First-principles data

Calculations on Cu4As in I4/m with PET-OMat-S (machine-learned potential) yield a mean atomic volume of 12.9 Å3/atom.
With r2SCAN, we obtain for the (110) Al2PdLa2 surface in C2/m (8.4-Å-thick slab) an average nearest-neighbor distance of 2.690 Å, a vertical distance between the film's topmost and bottommost nuclei of 7.452 Å and a minimum interatomic distance of 2.439 Å.
Calculations on AuGa in P63/mmc with PBEsol yield a mean atomic volume of 18.4 Å3/atom. Experimentally, AuGa (Pnma) has a volume of 17.14 Å³/atom (diffraction).
Calculations on the (110) AgAuZr2 surface in P4/mmm (8.6-Å-thick slab) with HSE06 yield a theoretical Eg of 0.00 eV.
Calculations on germanium diarsenide in Pbam with r2SCAN+D3(BJ) yield a theoretical Eg of 0.93 eV. When GeAs2 (Pbam) is measured, the band gap is 1.06 eV.
With HSE06, we obtain for Se on the B site (Se_{B}) in AlB2-type manganese diboride (substituted fraction x = 1/16) an electronic DOS in a window of about ±0.4 eV centered on the Fermi energy of 0.184 states/eV per atom, a spin polarisation near the Fermi level of 0.19 %, a net μ_spin per cell of 1.162 Bohr magnetons and a maximum local spin moment of 4.104 Bohr magnetons.
Calculations on Mg2Ga2Al3 in C2/m with r2SCAN yield an electronic DOS in a window of about ±0.4 eV centered on the Fermi energy of 0.281 states/eV per atom.
Calculations on the (010) ScLuY2O6 surface in P2_1/c (8.2-Å-thick slab) with r2SCAN yield an E_vac − E_CBM of 2.00 eV.
Calculations on the neutral Ti vacancy (V_{Ti}) (4-fold site) in Ti6GeSi2 in P31m (calculated in a cell of 54 atoms) with r2SCAN yield a mean radial displacement of the defect's first coordination shell (positive outward) of -0.201 Å and a maximum change in position of a host atom of 0.361 Å.
With r2SCAN+D3(BJ), we obtain for a nanosheet of 4H(a)-tantalum diselenide (3 layers thick) an average nearest-neighbor distance of 2.592 Å, an out-of-plane distance between the outermost atoms of 16.15 Å and a mean interlayer distance of 6.413 Å.
With PBEsol, we obtain for the (10-10) InCuPd2Sc4 surface in R-3m (6.8-Å-thick slab) a theoretical Eg of 0.00 eV.
With PBEsol, we obtain for Cl on the Se site (Cl_{Se}) in Ag2BeGeSe4 in I-4 (substituted fraction x = 1/16) a net μ_spin per cell of 0.998 Bohr magnetons and a maximum local spin moment of 0.180 Bohr magnetons.
With HISS, we obtain for the (110) Au3RhHf2 surface in P4mm (9.8-Å-thick slab) a vacuum work function of 4.70 eV.
Calculations on Co on the Cu site (Co_{Cu}) in HfCuScSe4 in Imma (substituted fraction x = 1/4) with HSE06 (remark: doubtful: it includes the strain energy of another functional's geometry) yield an energy of substitution of 0.06 eV.
With PBEsol, we obtain for Co3FeMn2Sc2C2 in Fmmm a theoretical density of 6.912 g cm⁻³, an average nearest-neighbor distance of 2.055 Å, a lattice constant a of 7.586 Å, a b of 7.590 Å, a lattice parameter c of 7.617 Å and a mean separation ⟨d⟩ between cobalt and its 2 closest neighbors of 1.898 Å.
With HSE06, we obtain for the neutral Mg vacancy (V_{Mg}) (site 3 of 3) in Pt3Mg5 in P-1 (in the platinum-rich limit, using a cell of 32 atoms) (remark: doubtful: it includes the strain energy of another functional's geometry) a formation enthalpy of 0.81 eV.
With PBEsol, we obtain for the neutral W vacancy (V_{W}) (next to 4 Ta and 4 W) in W3Ta4 in I4/mmm (in the tungsten-rich limit, using a cell of 35 atoms) a formation enthalpy of 3.94 eV.
With r2SCAN+rVV10+SOC, we obtain for the (010) AlZnZr2 surface in Amm2 (6.7-Å-thick slab) a vacuum work function of 3.44 eV.
Calculations on the (10-10) Fe3W2P surface in P6_3/mmc (4.1-Å-thick slab) with PBEsol+DMFT yield a highest long-lived on-site d-electron moment in the paramagnetic (PM) phase of 1.532 Bohr magnetons, a maximum instantaneous local moment of a d shell of 2.228 Bohr magnetons and a ratio of the quasiparticle effective mass to the band mass of 2.655.
Calculations on Y5Zn2Bi in I4/mcm with PBEsol yield an electronic DOS in a window of about ±0.4 eV centered on the Fermi energy of 0.958 states/eV per atom.
Calculations on a (100) thin film of Rh8Cr (t_film ≈ 8 Å, surface ∥ parent {110}_cubic, outermost Rh → Ir) with PBEsol yield an average nearest-neighbor distance of 2.558 Å, an out-of-plane distance between the outermost atoms of 6.466 Å and a minimum distance d_min from a substitution site to any atom in the rest of the slab of 2.515 Å.
Calculations on the neutral Bi vacancy (V_{Bi}) in BiLiCs2 in Cmcm (calculated in a cell of 32 atoms) with r2SCAN+rVV10 (remark: doubtful) yield a net μ_spin per cell of 1 Bohr magnetons.
Calculations on neutral interstitial Fr (Fr_{i}) in francium astatide in Pm-3m (calculated in a cell of 32 atoms) with HSE06 yield a maximum local spin moment of 0.008 Bohr magnetons.
Calculations on N on the Se site (N_{Se}) (site 1 of 5) in a sheet of TiHf3S3Se5 (substituted fraction x = 1/15) with PBEsol (remark: doubtful) yield a vacuum work function of 5.86 eV.
Calculations on BiAu3Na2RbSb in R3m with PBEsol yield a bulk elastic modulus of 27 GPa.
Calculations on W on the Mo site (W_{Mo}) (site 2 of 4) in Mo4Ti4C3N5 in P3m1 (x_W = 25%) with r2SCAN yield a lattice constant a of 2.919 Å, a lattice parameter c of 21.91 Å, a mean dopant-site bond length (CN = 6) of 2.205 Å and a ΔV_atom/V_atom of -0.013 %.
Calculations on the (100) AgCs3F4 surface in Immm (8.1-Å-thick slab) with PBEsol yield an ionisation energy of 3.04 eV.
With r2SCAN+SOC, we obtain for the (10-10) Pd2YSb surface in P6_3/mmc (11.7-Å-thick slab) a vacuum work function of 3.48 eV.
Calculations on ScHfN2 in P63/mmc with HISS yield an electronic DOS in a window of about ±0.4 eV centered on the Fermi energy of 0.220 states/eV per atom.
Calculations on the (0001) Ag7Pd2 surface in P-31m (20.8-Å-thick slab) with HSE06 yield an electronic DOS in a window of about ±0.2 eV centered on the Fermi energy of 0.241 states/eV per atom.
With PBEsol, we obtain for Hf2TaTiO8 in C222 a formation enthalpy of -3.28 eV per atom.
With PBEsol, we obtain for In3Hg2ZnBa6 in Immm a longitudinal wave velocity of the polycrystalline aggregate of 2.735 km/s, a shear sound speed (polycrystalline) of 1.584 km/s and a θD from the mean sound velocity of 159.9 K.